Task: estimate the DFT-PBEsol result for CuHfP2 (P4/nmm).
Answer: average volume per atom 14.4 Å3/atom

Task: estimate the DFT-PBEsol result for tetragonal IrNiCu4 (P4/mmm, tetragonal).
Answer: wavenumber of the lowest-lying optical phonon at the Brillouin zone centre (negative if imaginary) 79.87 cm⁻¹, phonon-limited basal-plane resistivity at room temperature 7.523 μΩ cm, ρ_c (phonon-limited, 300 K) 17.60 μΩ cm and electron mean free path λ (300 K) 9.924 nm

Q: What does hybrid DFT (HSE06) give for rhombohedral NaInO2 (R3m, rhombohedral)?
A: The ΔH_f is -1.66 eV per atom.

Measurements on unstrained AlAs (cubic, F-43m) find a band gap of 2.16 eV (indirect).
Task: estimate the GW (G0W0@HSE06) result for B3 AlAs (ε_biax = +1.5% in the (110) plane).
Answer: computed band gap E_g 2.23 eV

Q: What does DFT (LDA) give for orthorhombic VRuPdAu (Pmmm, orthorhombic)?
A: The N(E) within ~0.2 eV of E_F is 0.910 states/eV per atom, the average Fermi velocity is 2.577 10⁵ m/s, the degree of spin polarisation around E_F is 47.07 % and the largest on-site spin moment is 0.571 Bohr magnetons.

Q: What does DFT (r2SCAN) give for tetragonal FePtCoNi5 (P4/mmm, tetragonal)?
A: The lattice constant a is 3.570 Å, the c-axis length is 7.165 Å, the theoretical density is 10.97 g cm⁻³ and the mean nearest-neighbour distance is 2.491 Å.

Task: estimate the DFT (r2SCAN) result for orthorhombic Ba2Zn2GePb (Amm2, orthorhombic).
Answer: average volume per atom 30.4 Å3/atom

Q: What does PET-OMat-S (machine-learned potential) give for Hf2TiSb (P4/mmm)?
A: The ΔH_f is -0.29 eV per atom.

Task: estimate the optB88-vdW result for tetragonal ZnInAlTe4 (I-4, tetragonal).
Answer: elastic stiffness constant C13 24.72 GPa, elastic stiffness constant C33 45.89 GPa, elastic stiffness constant C44 26.07 GPa, isotropic Poisson ratio (VRH) 0.253, longitudinal acoustic velocity (polycrystalline average) 3.200 km/s and S-wave velocity of the polycrystalline material 1.839 km/s

Q: What does PET-OMat-S (machine-learned potential) give for orthorhombic WTa5C6 (C222, orthorhombic)?
A: The wavenumber of the lowest-lying optical phonon at the Brillouin zone centre (negative if imaginary) is 61.30 cm⁻¹.

Task: estimate the DFT (LDA) result for cubic HfNbZn2 (Fm-3m, cubic).
Answer: N(E) within ~0.2 eV of E_F 1.034 states/eV per atom and average Fermi velocity 2.473 10⁵ m/s

Task: estimate the DFT (r2SCAN) result for rhombohedral MgCd4S2Se3 (R3m, rhombohedral) (uniaxial ε_[0001] = -4.5%, ε_⊥ = 0).
Answer: wavenumber of the lowest-lying optical phonon at the Brillouin zone centre (negative if imaginary) 23.19 cm⁻¹, mean electronic dielectric constant ε_∞ 5.655 and directionally averaged long-wavelength refractive index 2.378

Task: estimate the DFT-PBEsol result for monoclinic ordered AlP0.4As0.6 (Cm, monoclinic).
Answer: ΔH_f -0.49 eV per atom

Q: What does MACE-MPA-0 (machine-learned potential) give for trigonal Ga2AlBSb4 (P3m1, trigonal) (ε_biax = +2% in the (0001) plane)?
A: The wavenumber of the lowest-lying optical phonon at the Brillouin zone centre (negative if imaginary) is 39.63 cm⁻¹.

In experiments on CaSi2 (P-3m1), the volume is 22.25 Å³/atom (diffraction).
Task: estimate the DFT-PBEsol result for AlB2-type CaSi2 (P6/mmm, hexagonal).
Answer: average volume per atom 19.8 Å3/atom

Task: estimate the hybrid DFT (HSE06) result for orthorhombic InGa2AlSb2As2 (Amm2, orthorhombic).
Answer: computed band gap E_g 0.60 eV

Task: estimate the DFT-PBEsol result for monoclinic VZn2Ga (C2/m, monoclinic).
Answer: average volume per atom 13.5 Å3/atom

Task: estimate the hybrid DFT (HSE06) result for monoclinic Na4H4TeS3 (Cm, monoclinic) (remark: doubtful: two programs disagree under PBEsol).
Answer: wavenumber of the lowest-lying optical phonon at the Brillouin zone centre (negative if imaginary) -250.7 cm⁻¹

Q: What does AM05 give for Ag2Ga2S3Te (C2) (-1.5% biaxial strain in the (010) plane)?
A: The computed band gap E_g is 0.80 eV.

Q: What does DFT-PBEsol give for cubic BeHg3S4 (P-43m, cubic) (remark: doubtful)?
A: The static k value is 19.1.

In experiments on Ga2O3 (β, C2/m) at ambient pressure, the electronic permittivity is 3.57 and the refractive index is 1.89.
Q: What does DFT-PBEsol give for delta-Ga2O3 (pressurized to 3 GPa)?
A: The wavenumber of the lowest-lying optical phonon at the Brillouin zone centre (negative if imaginary) is 141.5 cm⁻¹, the mean electronic dielectric constant ε_∞ is 4.280, the directionally averaged long-wavelength refractive index is 2.069 and the optical birefringence (extraordinary minus ordinary) is 0.000.

Task: estimate the DFT (r2SCAN) result for tetragonal CdZnSn2As4 (I-4, tetragonal) (pressurized to 4.5 GPa).
Answer: average volume per atom 25.1 Å3/atom

Task: estimate the DFT (LDA) result for Pb3S2Se (Cmcm) (remark: doubtful: it includes the strain energy of another functional's geometry).
Answer: ΔH_f -0.56 eV per atom

Q: What does TM give for FeSi (Pm-3m) (at 12 GPa)?
A: The N(E) within ~0.2 eV of E_F is 0.312 states/eV per atom and the average Fermi velocity is 1.779 10⁵ m/s.